Calculated properties

| formula | space group | system | functional | remark | result | experiment |
|---|---|---|---|---|---|---|
| B2 AuZn | - | - | PBEsol | - | volume 15.3 Å³ per atom | volume = 15.48 Å³/atom (diffraction) |
| 2H-Si | - | - | PET-OMat-S (machine-learned potential) | - | volume 20.4 Å³ per atom | Si (Fd-3m): volume = 20.02 Å³/atom (diffraction) |
| B2 CoAl | - | ε_biax = -1.6% in the (001) plane | PBEsol | - | resistivity times mean free path, ρλ (in the basal plane) 18.85 10⁻¹⁶ Ω m²; energy relative to the unstrained cell 5.762 meV/atom; mean in-plane stress, positive in tension -4.975 GPa | - |
| ScGaAl₂N₄ | #111 | ε_biax = +1.2% in the (001) plane | PW91 | - | energy relative to the unstrained cell 2.034 meV/atom; mean in-plane stress, positive in tension 2.301 GPa | - |
| In₂BP₂As | #119 | - | PET-OMAD-S (machine-learned potential) | - | formation energy 0.08 eV per atom | - |
| MgZnO₂ | #166 | ε_biax = -1.5% in the (11-20) plane | rigid-ion Morse (force field) | - | energy relative to the unstrained cell 4.870 meV/atom; mean in-plane stress, positive in tension -5.728 GPa | - |
| GaAlN2 | P4/mmm | -2% uniaxial strain along [001] | PET-OMat-S (machine-learned potential) | without LO-TO splitting | highest zone-center phonon frequency 677 cm⁻¹ | - |
| zinc blende BeTe | - | +2% uniaxial deformation along [111] | HSE06 | - | theoretical band gap 2.57 eV | unstrained BeTe (zinc blende, F-43m): band gap = 2.8 eV (300 K, indirect, optical reflection) |